Simulation summary

SevenNet-0 (machine-learned potential) run on Co2Ni3Si10 (space group I4/mmm, no. 139), -1.5% isotropic strain within the (001) plane finished: volume per atom = 13.1 Å³ per atom
r2SCANh run on GaLuO3 (space group R3), on the lattice of GaScO3 finished: computed E_gap = 5.08 eV
PBE run on InCuO (space group Cmme, no. 67) (remark: doubtful: it relaxed to a cell whose proportions differ from the given one's by over 8%) finished: volume per atom = 18.7 Å³ per atom
LDA run on LuSe (space group P63/mmc, no. 194) finished: volume per atom = 21.2 Å³ per atom [observed: LuSe (Fm-3m): volume = 21.67 Å³/atom (diffraction)]
r2SCAN+D3(BJ)-ATM run on alpha-BaSnP2O8, +2.4% [001] uniaxial strain finished: total energy per atom referenced to zero strain = 2.783 meV per atom, stress along the uniaxial loading direction (positive for tension) = 2.639 GPa
PBE+U run on Ca3RhCrO6 (space group R-3c) finished: volume per atom = 12.1 Å³ per atom
GFN1-xTB (tight binding) run on Si3Ge2Sn (space group Imm2, no. 44), +1% equibiaxial strain in (001), other strain components zero finished: total energy per atom referenced to zero strain = 2.503 meV per atom, ⟨σ∥⟩ (tension positive) = 1.614 GPa
r2SCAN+rVV10 run on PtSeTe (space group P3m1, no. 156), under 1 GPa finished: volume per atom = 22.2 Å³ per atom